First-principles data

Compound  Space group  System  Theory  Remark  Result  observed
cubic KTaO3  -  temperature: 300, mass of: K, mass: 204.4  Boltzmann equation in r2SCAN, with K's mass set to 204.4  -  coherence fraction κC/(κP + κC) at room temperature from r2SCAN BTE calculations with one element's mass modified 6.19 %; 4-phonon to total scattering rate ratio τ_4ph⁻¹/τ_tot⁻¹ for heat-carrying modes with one element's mass rescaled (phonon BTE, r2SCAN, 300 K) 23.7 %; mean free path above which phonons carry half of the heat at room temperature (Boltzmann transport equation, r²SCAN, altered mass for one element) 6.4 nm; κph,a (300 K, r2SCAN BTE, modified mass for one atomic species) 9.12 W m-1 K-1; b-direction κph at room temperature from the Peierls–Boltzmann equation at the r²SCAN level, with one element assigned a different atomic mass 9.12 W m-1 K-1; c-axis lattice thermal conductivity at room temperature from the Boltzmann transport equation in r2SCAN with the atomic mass of one element altered 9.12 W m-1 K-1  -
LaInP2S6  P21  -  hybrid DFT (HSE06)  -  calculated band gap 2.37 eV  -
Ti4Pd5Sb5  I-4  -  DFT (r2SCAN)  -  crystallographic density Dx 7.58 g/cm^3; decomposition energy (negative if stable) 13 meV atom⁻¹; cohesive energy per atom 4.35 eV atom⁻¹; density of states at the Fermi level 0.60 per eV per atom  -
HfS2  P63/mmc  -  optB86b-vdW  -  calculated band gap 0.10 eV  HfS2 (P-3m1): band gap = 2.06 eV (an indirect gap, at 20 K, by optical transmittance and thermoreflectance, on a single crystal)
Ba2Te7O16  P2  -  hybrid DFT (HSE06)  -  calculated minimum direct energy gap 2.80 eV; crystallographic density Dx 4.64 g/cm^3  -
PtSnO4  Pmn21  -  hybrid DFT (HSE06)  -  calculated band gap 2.67 eV  -
WSeS  P-6m2  carriers: holes  a thermal average over PBEsol's bands (fitted to HSE06's)  -  hole conductivity effective mass (HSE06 bands) 0.640 m₀  -
SrMgAl4C4  P2/m  wavelength: 405, thickness: 400, diameter: 20, bias: 0.8, gap: HSE06, bands: semilocal, shift: 0.15  a photodiode's simulation (drift-diffusion from r2SCAN and HSE06, with an input set by hand)  with an input set by hand  photodetector bandwidth 12.34 GHz; quantum efficiency at a wavelength of 405 nm 74 %; efficiency-bandwidth product 9.17 GHz; photodiode saturation current density 6251.4 A/cm²  -
ScHf7Os8  I4/mmm  -  DFT (r2SCAN)  -  modulus of rigidity (G) 127 GPa; elastic modulus (E) 321 GPa  -
CdZn2MoN4  Pmn21  -  DFT (r2SCAN)  -  V/N 13.1 Å³/atom  -
CsHg2Cl5  P21/m  -  r2SCAN+rVV10  -  magnetic moment per atom 0.00 μ_B/atom  -
ordered Hf0.5Zr0.5N  R-3m  spin-orbit: if heavy  the Boltzmann equation for a metal (on r2SCAN's electron-phonon coupling, with PBEsol's spin-orbit correction)  -  ρph(300 K) 19.16 μΩ-cm; phonon-limited resistivity at room temperature along the most conductive direction (r2SCAN, with any spin-orbit correction) 17.96 μΩ-cm; ρ_max/ρ_min over directions (r2SCAN, SOC-corrected where applicable) 1.23; r2SCAN electron mean free path at room temperature, including any spin-orbit correction 4.3 nm; τ_Drude (300 K, r2SCAN, SOC-corrected where applicable) 4.2 fs; 300 K resistivity of 8-nm-wide square nanowires from r2SCAN, corrected for spin-orbit interaction where applicable 27.0 μΩ-cm  -
YSc2P2S  Immm  -  DFT-PBEsol  -  E_form -1.79 eV atom⁻¹  -
NiMn(CO3)2  R-3  -  r2SCAN+U  -  modulus of rigidity (G) 59 GPa; elastic modulus (E) 154 GPa  -
Cu2GaBSe4  I-4  temperature: 300  DFT (r2SCAN)  -  κph ∥ c (300 K, BTE, r2SCAN) 5.94 W m-1 K-1  -
Li2Ti3O6  I41/amd  -  DFT (r2SCAN)  -  magnetic moment per atom 0.00 μ_B/atom  -
Co2PdTe4  Fd-3m  -  DFT (r2SCAN)  -  V/N 22.2 Å³/atom  -
MgAgSn  F-43m  -  r2SCAN+rVV10  -  E_form -0.15 eV atom⁻¹  -
Cs6Ta5ReOCl4F30  P1  -  r2SCAN+rVV10  -  crystallographic density Dx 4.82 g/cm^3; decomposition energy (negative if stable) 35 meV atom⁻¹; cohesive energy per atom 5.13 eV atom⁻¹  -
ZnNiO2  R-3m  -  r2SCAN+U  -  bulk modulus B0 202 GPa  -
Sc4AsSe3  P-3m1  -  DFT-PBEsol  -  bulk modulus B0 91 GPa  -
ScCo2Sn  Fm-3m  -  DFT (r2SCAN)  -  V/N 15.0 Å³/atom  volume = 14.81 Å³/atom (diffraction)
AgScSi2O6  C2/c  temperature: 300  Boltzmann equation in r2SCAN  -  r2SCAN BTE lattice thermal conductivity at room temperature, averaged over x, y and z 3.29 W m-1 K-1; smallest eigenvalue of the κL tensor at room temperature (r2SCAN-BTE) 2.53 W m-1 K-1; lattice thermal conductivity anisotropy ratio κ_max/κ_min at room temperature (BTE, r2SCAN) 1.84; mode-averaged phonon linewidth normalized by frequency at room temperature with the r2SCAN meta-GGA 2.1 %; fractional contribution of intermode tunnelling to κph at room temperature from the phonon Boltzmann equation in r2SCAN 15.08 %  -
NaBiSe2  Fd-3m  -  r2SCAN+rVV10  -  magnetic moment per atom 0.00 μ_B/atom  -